| compound | symmetry | theory | volume [Å³ per atom] | experiment |
|---|---|---|---|---|
| NaV2O4 | Cmcm | r2SCAN | 10 | NaV2O4 (C2/c): volume 11.58 Å³/atom (293 K, diffraction) |
| Y2BiO3Br3 | C2/m | r2SCAN+rVV10 | 20 | - |
| MnZn2 | P6/mmm | PBE | 14 | - |
| Ba$_2$HfSnO$_6$ | P$\bar{3}$m1 | HSE06 | 15 | - |
| Ag2PdCl4 | P21/c | r2SCAN+rVV10 | 22 | Ag2PdCl4 (Cmce): volume 23.43 Å³/atom (diffraction) |
| Ni$_5$ZnGe$_2$ | Pmm2 | r2SCAN | 11 | - |
| bridgmanite (MgSiO3) | Pnma | r2SCAN0 | 8 | volume 8.14 Å³/atom (298 K, diffraction) |
| Cs$_2$Mn$_3$Te$_4$ | Ibam | PBE | 35 | volume 35.18 Å³/atom (108 K, diffraction) |
| NaYOsH$_6$ | F$\bar{4}$3m | r2SCAN | 10 | - |
| AgIn$_5$S$_8$ | F$\bar{4}$3m | r2SCAN | 23 | - |
| LaFeIrSi$_2$ | I$\bar{4}$m2 | r2SCAN | 17 | - |
| Ba$_2$PdO$_2$Cl$_2$ | I4/mmm | r2SCAN+rVV10 | 20 | - |
| Pb$_2$MoO$_5$ | P4mm | r2SCAN | 18 | Pb2MoO5 (C2/m): volume 16.98 Å³/atom (diffraction) |
| As$_4$S$_7$ | C2/m | r2SCAN+D4 | 29 | - |
| CsCrCl$_3$ | C2/c | r2SCAN+rVV10 | 27 | CsCrCl3 (P63mc): volume 28.38 Å³/atom (diffraction) |
| ordered Ag$_2$Te$_{0.5}$S$_{0.5}$ | P2$_1$ | r2SCAN+rVV10 | 21 | - |
| PtHf$_2$O$_6$ | P4$_2$/mnm | r2SCAN | 12 | - |
| Rb$_5$Ni$_4$O$_9$ | Imm2 | r2SCAN | 20 | - |
| KMgAl$_2$P$_3$ | P4$_2$/mmc | r2SCAN | 23 | - |
| spinel MgSc$_2$S$_4$ | - | r2SCAN+D3 | 21 | volume 21.43 Å³/atom (diffraction) |
| HgO | P4$_2$/ncm | r2SCAN+rVV10 | 18 | HgO (Imm2): volume 16.13 Å³/atom (diffraction) |
| KMn$_2$AsS | I4mm | r2SCAN | 23 | - |
| cubic double perovskite Cs$_2$AgInBr$_6$ | - | optB86b-vdW | 33 | - |
| delafossite AgLuO2 | R-3m | PBE | 16 | - |